DFT results

- θ-alumina in C2/m: LDA lattice constant a 11.73 Å, lattice constant b 2.903 Å, lattice constant c 5.605 Å, density 3.658 g/cm³, mean distance to the nearest neighbour 1.783 Å, β of the conventional cell 104.1 °; vs lab value: a = 11.854, b = 2.904, c = 5.622 Å (neutron powder diffraction, on the paper's own axes), density = 3.56 g/cm³ (θ, monoclinic)
- FeNiP in Pm, (010) in-plane biaxial strain of -1%: PBE lattice constant a 5.742 Å, lattice constant b 3.427 Å, lattice constant c 5.773 Å, density 7.351 g/cm³, mean distance to the nearest neighbour 2.216 Å, shortest distance from Fe to its first shell of neighbours 2.141 Å
- ScVMo2 in P2/m, (010) in-plane biaxial strain of -1.5%: PBEsol lattice constant a 2.723 Å, lattice constant b 4.367 Å, lattice constant c 5.265 Å, density 7.716 g/cm³, mean distance to the nearest neighbour 2.669 Å, shortest distance from V to its first shell of neighbours 2.651 Å
- CdZn5O6 in Cm, [100] axis strained uniaxially by +1%: PBE lattice constant a 12.41 Å, lattice constant b 3.324 Å, lattice constant c 7.911 Å, density 5.634 g/cm³, mean distance to the nearest neighbour 2.016 Å, shortest distance from O to its first shell of neighbours 1.975 Å
- NbWS3Se in P3m1, (0001) in-plane biaxial strain of -2.4%: PBE+D3(BJ) lattice constant a 3.179 Å, lattice constant c 12.18 Å, density 7.040 g/cm³, mean distance to the nearest neighbour 2.441 Å, shortest distance from Se to its first shell of neighbours 2.525 Å, longest distance from Se to its first shell of neighbours 2.525 Å
- Co2TaGe2 in Pbcm: PBE lattice constant a 7.489 Å, lattice constant b 6.954 Å, lattice constant c 5.173 Å
- LuBiTi2O6 in P4/mmm, at 4 GPa: LDA lattice constant a 3.794 Å, lattice constant c 7.768 Å, density 8.551 g/cm³, mean distance to the nearest neighbour 2.046 Å, shortest distance from O to its first shell of neighbours 1.874 Å, longest distance from O to its first shell of neighbours 2.010 Å
- AuCu5Sn6 in P-3m1, at 8 GPa: r²SCAN lattice constant a 4.075 Å, lattice constant c 14.96 Å, density 9.466 g/cm³, mean distance to the nearest neighbour 2.551 Å, shortest distance from Sn to its first shell of neighbours 2.631 Å, longest distance from Sn to its first shell of neighbours 2.763 Å
- Ti2VMoN2 in Imm2, [010] axis strained uniaxially by +2%: r²SCAN lattice constant a 4.021 Å, lattice constant b 4.339 Å, lattice constant c 8.272 Å, density 6.229 g/cm³, mean distance to the nearest neighbour 2.004 Å, shortest distance from Ti to its first shell of neighbours 2.010 Å
- lead scandium niobate in Amm2, [100] axis strained uniaxially by +1.5%: PBEsol lattice constant a 8.153 Å, lattice constant b 5.767 Å, lattice constant c 5.865 Å, density 7.806 g/cm³, mean distance to the nearest neighbour 2.033 Å, shortest distance from Nb to its first shell of neighbours 1.865 Å
- Sr2CuCl4I2 in I4/mmm, at 4.5 GPa: r²SCAN (remark: doubtful) lattice constant a 7.122 Å, lattice constant c 9.998 Å, density 4.155 g/cm³, shortest distance from Cl to its first shell of neighbours 2.188 Å, longest distance from Cl to its first shell of neighbours 2.188 Å, change in volume -14.87 %
- molybdenum trioxide-II, [010] axis strained uniaxially by +0.8%: rVV10 lattice constant a 3.936 Å, lattice constant b 3.745 Å, lattice constant c 7.204 Å, density 4.629 g/cm³, mean distance to the nearest neighbour 1.780 Å, shortest distance from Mo to its first shell of neighbours 1.692 Å; vs lab value: MoO3 (P21/m): a = 3.954, b = 3.687, c = 7.095 Å (on the paper's own axes); unstrained MoO3 (molybdite, orthorhombic, Pnma): density = 4.692 g/cm³ (294 K)
- GeSSe in Cc, -3% uniaxial strain along [001]: PBE lattice constant a 8.311 Å, lattice constant b 8.593 Å, lattice constant c 5.981 Å, density 3.744 g/cm³, mean distance to the nearest neighbour 2.300 Å, shortest distance from Se to its first shell of neighbours 2.393 Å; vs lab value: unstrained GeSSe (β): density = 3.6 g/cm³ (phase obtained by shock compression)
- MoPI in P-6m2, at 4 GPa: rev-vdW-DF2 lattice constant a 3.330 Å, lattice constant c 12.17 Å, density 7.213 g/cm³, mean distance to the nearest neighbour 2.604 Å, shortest distance from I to its first shell of neighbours 2.778 Å, longest distance from I to its first shell of neighbours 2.778 Å
- CoCu in C2/m, +0.8% uniaxial strain along [100]: PBE lattice constant a 9.159 Å, lattice constant b 2.509 Å, lattice constant c 4.436 Å, density 8.855 g/cm³, mean distance to the nearest neighbour 2.454 Å, shortest distance from Cu to its first shell of neighbours 2.470 Å
- KIn2CP in P4mm: r²SCAN lattice constant a 4.305 Å, lattice constant c 6.899 Å, density 4.049 g/cm³, mean distance to the nearest neighbour 2.499 Å
- phosphorus, ultrathin sheet, -0.8% uniaxial strain along the shortest lattice vector: PBEsol lattice constant a 3.263 Å, lattice constant b 4.463 Å, mean distance to the nearest neighbour 2.211 Å, height between the outermost atoms 2.119 Å, shortest distance from P to its first shell of neighbours 2.211 Å, longest distance from P to its first shell of neighbours 2.244 Å
- Na2LiScF6 in Fm-3m: PBEsol lattice constant a 7.908 Å, density 2.845 g/cm³, mean distance to the nearest neighbour 2.133 Å
- NiCuAl6 in P-6m2: LDA lattice constant a 4.194 Å, lattice constant c 7.576 Å, density 4.088 g/cm³, mean distance to the nearest neighbour 2.441 Å
- Cd3B2Ge3C2 in P-6m2, at 4.5 GPa: r²SCAN lattice constant a 3.564 Å, lattice constant c 13.60 Å, density 6.668 g/cm³, mean distance to the nearest neighbour 2.171 Å, shortest distance from B to its first shell of neighbours 2.155 Å, longest distance from B to its first shell of neighbours 2.155 Å
- SnCd3Se2Te2 in P4mm, [110] axis strained uniaxially by +0.8%: rev-vdW-DF2 lattice constant a 4.238 Å, lattice constant c 11.91 Å, density 6.749 g/cm³, mean distance to the nearest neighbour 2.883 Å, shortest distance from Se to its first shell of neighbours 2.824 Å, longest distance from Se to its first shell of neighbours 3.012 Å
- Hf2SnS3Se3, ultrathin sheet: r²SCAN lattice constant a 3.721 Å, lattice constant b 19.33 Å, mean distance to the nearest neighbour 2.591 Å, height between the outermost atoms 3.316 Å, shortest distance from Hf to its first shell of neighbours 2.528 Å, longest distance from Hf to its first shell of neighbours 2.679 Å
- yttrium niobate in P2/c, relaxed from P2/c: PBEsol lattice constant a 5.090 Å, lattice constant b 5.394 Å, lattice constant c 5.281 Å, density 5.662 g/cm³, mean distance to the nearest neighbour 1.967 Å, β of the conventional cell 96.11 °; vs lab value: YNbO4 (C2/c): density = 5.52 g/cm³
- geikielite (magnesium titanate) in R-3: PBE lattice constant a 5.096 Å, lattice constant c 14.03 Å, density 3.793 g/cm³, mean distance to the nearest neighbour 1.911 Å; vs lab value: a = 5.055, c = 13.899 Å (diffraction), density = 4 g/cm³ (hexagonal, approximate)